Calculated properties

r²SCAN gives ordered Ta0.5Nb0.5B (P4/mmm) a ρ_calc of 10.10 g/cm^3, a mean nearest-neighbor separation of 2.299 Å, an a-axis length of 3.251 Å, a length of lattice vector c of 4.597 Å and an average nearest-neighbor distance at the 6-coordinate B site of 2.299 Å. PBEsol gives Hg2ZnTe3 (I-4m2) a ρ_calc of 7.279 g/cm^3, a mean nearest-neighbor separation of 2.733 Å, an a-axis length of 4.502 Å, a length of lattice vector c of 19.12 Å and an average nearest-neighbor distance at the 4-coordinate Hg site of 2.810 Å. PBEsol gives AgPN2 (I-42d) a ρ_calc of 6.351 g/cm^3, a mean nearest-neighbor separation of 1.824 Å, an a-axis length of 4.813 Å, a length of lattice vector c of 7.534 Å and an average nearest-neighbor distance at the 4-coordinate Ag site of 2.350 Å. PBEsol predicts that Hf2CN (P-6m2) has a ρ_calc of 13.40 g/cm^3, a mean nearest-neighbor separation of 2.254 Å, an a-axis length of 3.175 Å, a length of lattice vector c of 10.87 Å and an average nearest-neighbor distance at the 6-coordinate Hf site of 2.283 Å. PBEsol gives LiAlGeO4 (I-4) a ρ_calc of 3.317 g/cm^3, a mean nearest-neighbor separation of 1.802 Å, an a-axis length of 4.572 Å, a length of lattice vector c of 8.170 Å and an average nearest-neighbor distance at the 4-coordinate Al site of 1.762 Å. In experiments on MoB (Cmcm), the density is 8.4 g/cm³ (β) and a = 3.142, b = 8.496, c = 3.072 Å (on the paper's own axes). PBEsol predicts that CrB-type MoB has a ρ_calc of 8.721 g/cm^3, a mean nearest-neighbor separation of 2.073 Å, an a-axis length of 3.132 Å, a unit-cell parameter b of 8.459 Å, a length of lattice vector c of 3.069 Å and an average nearest-neighbor distance at the 7-coordinate Mo site of 2.342 Å. r²SCAN predicts that Li3Au (Fm-3m) (-3% uniaxial strain along [001]) has a ρ_calc of 5.921 g/cm^3, a mean nearest-neighbor separation of 2.708 Å, a smallest first-neighbour distance of lithium of 2.708 Å, a distance from Li to its farthest first-shell neighbor of 2.708 Å and an average Poisson strain of 1.411 %. When CdGa2Te4 (I-4) is measured, the density is 5.77 g/cm³ (defect chalcopyrite) and a = 6.08, c = 11.7 Å (defect chalcopyrite, 298 K). PBEsol gives defect chalcopyrite CdGa2Te4 a ρ_calc of 5.763 g/cm^3, a mean nearest-neighbor separation of 2.659 Å, an a-axis length of 6.103 Å, a length of lattice vector c of 11.79 Å and an average nearest-neighbor distance at the 4-coordinate Ga site of 2.638 Å. PBEsol predicts that B2 LuAu ((001) plane strained biaxially by -1.5%) has a ρ_calc of 14.88 g/cm^3, a mean nearest-neighbor separation of 2.999 Å, a smallest first-neighbour distance of gold of 2.999 Å, a distance from Au to its farthest first-shell neighbor of 2.999 Å and a lattice strain perpendicular to the (001) planes of 1.622 %. Experimentally, TiCu (P4/nmm) has a = 3.108, c = 5.887 Å (γ, tetragonal). Experimentally, TiCu (amorphous) has a density of 6.25 g/cm³. PBEsol gives γ-TiCu a ρ_calc of 6.693 g/cm^3, a mean nearest-neighbor separation of 2.565 Å, an a-axis length of 3.079 Å, a length of lattice vector c of 5.832 Å and an average nearest-neighbor distance at the 14-coordinate Cu site of 2.762 Å. PBEsol gives YAuGa (P63/mmc) a ρ_calc of 9.761 g/cm^3, a mean nearest-neighbor separation of 2.760 Å, an a-axis length of 4.472 Å, a length of lattice vector c of 6.984 Å and an average nearest-neighbor distance at the 3-coordinate Ga site of 2.582 Å. PBEsol predicts that Cu3Rh (Pm-3m) has a ρ_calc of 10.15 g/cm^3, a mean nearest-neighbor separation of 2.570 Å, an a-axis length of 3.634 Å, an average bond length from Rh to its 12 closest atoms of 2.570 Å and an average bond length from Cu to its 12 closest atoms of 2.570 Å. PBEsol predicts that LiPt5 (P6/mmm) has a ρ_calc of 15.76 g/cm^3, a mean nearest-neighbor separation of 2.696 Å, an a-axis length of 5.229 Å, a length of lattice vector c of 4.371 Å and an average nearest-neighbor distance at the 18-coordinate Li site of 3.278 Å. As measured, Na (Im-3m) has a density of 0.97 g/cm³ (bcc). PBEsol predicts that body-centered cubic Na (initial space group I-43d) has a ρ_calc of 1.076 g/cm^3. PBEsol predicts that ScAuSi (F-43m) has a ρ_calc of 7.832 g/cm^3, a mean nearest-neighbor separation of 2.649 Å, an a-axis length of 6.118 Å and an average nearest-neighbor distance at the 4-coordinate Si site of 2.649 Å. In experiments on LaH2 (Fm-3m), the density is 5120 kg/m³ and a = 5.67 Å (β (fluorite), 300 K). PBEsol gives fluorite-type LaH2 a ρ_calc of 5.344 g/cm^3, a mean nearest-neighbor separation of 2.423 Å, an a-axis length of 5.595 Å and an average nearest-neighbor distance at the 8-coordinate La site of 2.423 Å. Experimentally, unstrained Sn (gray, cubic, Fd-3m) has a density of 5.769 g/cm³ (298 K). PBEsol predicts that gray tin (Sn) ((001) plane strained biaxially by +1%) has a ρ_calc of 5.609 g/cm^3, a mean nearest-neighbor separation of 2.837 Å, a smallest first-neighbour distance of tin of 2.837 Å and a distance from Sn to its farthest first-shell neighbor of 2.837 Å. When ZnAl2O4 (Fd-3m) is measured, the density is 4.61 g/cm³ (spinel, X-ray density) and a = 8.12 Å (gahnite, spinel). PBEsol gives ZnAl2O4 spinel a ρ_calc of 4.587 g/cm^3, a mean nearest-neighbor separation of 1.922 Å, an a-axis length of 8.098 Å and an average nearest-neighbor distance at the 6-coordinate Al site of 1.917 Å. Measurements on LiPd (P-6m2) find a = 2.767, c = 4.149 Å (diffraction). PBEsol predicts that LiPd (P-6m2) has a ρ_calc of 6.971 g/cm^3, a mean nearest-neighbor separation of 2.610 Å, an a-axis length of 2.741 Å, a length of lattice vector c of 4.150 Å and an average nearest-neighbor distance at the 12-coordinate Pd site of 2.675 Å. Experiment gives WP (Pnma) a density of 12.4 g/cm³. PBEsol predicts that WP (P-6m2) has a ρ_calc of 12.51 g/cm^3, a mean nearest-neighbor separation of 2.446 Å, an a-axis length of 3.211 Å, a length of lattice vector c of 3.193 Å and an average nearest-neighbor distance at the 6-coordinate W site of 2.446 Å. PBEsol gives ordered Cs0.25Na0.75Cl (Pm-3m) a ρ_calc of 2.430 g/cm^3, a mean nearest-neighbor separation of 3.085 Å, an a-axis length of 6.170 Å, an average bond length from Na to its 6 closest atoms of 3.085 Å and an average bond length from Cs to its 6 closest atoms of 3.085 Å. r²SCAN predicts that LuNi2Ga2 (I4/mmm) has a ρ_calc of 9.194 g/cm^3, a mean nearest-neighbor separation of 2.483 Å, an a-axis length of 3.948 Å and an average nearest-neighbor distance at the 5-coordinate Ga site of 2.370 Å. PBEsol predicts that BaPb2As2 (P-3m1) has a ρ_calc of 7.364 g/cm^3, a mean nearest-neighbor separation of 2.971 Å, an a-axis length of 5.169 Å, a length of lattice vector c of 6.837 Å and an average nearest-neighbor distance at the 4-coordinate Pb site of 3.004 Å. As measured, unstrained CoAl (B2, Pm-3m) has a density of 6.14 g/cm³ (from lattice parameters). PBEsol gives B2 CoAl (Pm-3m) (-1% biaxial strain in the (001) plane) a ρ_calc of 6.415 g/cm^3, a mean nearest-neighbor separation of 2.436 Å, a smallest first-neighbour distance of cobalt of 2.436 Å, a distance from Co to its farthest first-shell neighbor of 2.436 Å and a lattice strain perpendicular to the (001) planes of 0.917 %. PBEsol gives SbBN2 (P-4m2) a ρ_calc of 6.459 g/cm^3, a mean nearest-neighbor separation of 1.784 Å, an a-axis length of 2.824 Å, a length of lattice vector c of 5.178 Å and an average nearest-neighbor distance at the 4-coordinate Sb site of 2.292 Å. r²SCAN predicts that Al4P3N (R3m) has a ρ_calc of 2.508 g/cm^3, a mean nearest-neighbor separation of 2.185 Å, an a-axis length of 3.682 Å, a length of lattice vector c of 36.35 Å and an average nearest-neighbor distance at the 4-coordinate N site of 2.109 Å. r²SCAN gives Mg2FeF6 (Fm-3m) a ρ_calc of 3.525 g/cm^3, a mean nearest-neighbor separation of 2.081 Å, an a-axis length of 7.439 Å and a mean first-shell distance at the F site of 1.924 Å. PBEsol predicts that YAg (R-3m) has a ρ_calc of 7.114 g/cm^3, a mean nearest-neighbor separation of 3.101 Å and an average bond length from Ag to its 8 closest atoms of 3.101 Å. PBEsol predicts that AuGa2 (Fm-3m) (uniaxial strain ε = +2.4% along [001]) has a ρ_calc of 9.903 g/cm^3, a mean nearest-neighbor separation of 2.637 Å, a smallest first-neighbour distance of gallium of 2.637 Å, a distance from Ga to its farthest first-shell neighbor of 2.637 Å and an average Poisson strain of -1.123 %. When unstrained HfNiSn (AgAsMg type, F-43m) is measured, the density is 10.5 g/cm³ (powder, X-ray density). PBEsol predicts that half-Heusler HfNiSn (F-43m) ((001) plane strained biaxially by +2.4%) has a ρ_calc of 10.40 g/cm^3, a mean nearest-neighbor separation of 2.644 Å, a smallest first-neighbour distance of nickel of 2.644 Å, a distance from Ni to its farthest first-shell neighbor of 2.644 Å and a lattice strain perpendicular to the (001) planes of -1.317 %. In experiments on unstrained MgAl2O4 (spinel, Fd-3m), the density is 3.58 g/cm³. PBEsol gives MgAl2O4 spinel (Fd-3m) (-1% uniaxial strain along [001]) a ρ_calc of 3.558 g/cm^3, a mean nearest-neighbor separation of 1.919 Å, a smallest first-neighbour distance of oxygen of 1.915 Å, a distance from O to its farthest first-shell neighbor of 1.943 Å and an average Poisson strain of 0.370 %. PBEsol gives zinc-blende Si0.5Ge0.5 (F-43m) ((001) plane strained biaxially by +0.5%) a ρ_calc of 3.915 g/cm^3, a mean nearest-neighbor separation of 2.403 Å, a smallest first-neighbour distance of germanium of 2.403 Å, a distance from Ge to its farthest first-shell neighbor of 2.403 Å and a lattice strain perpendicular to the (001) planes of -0.379 %.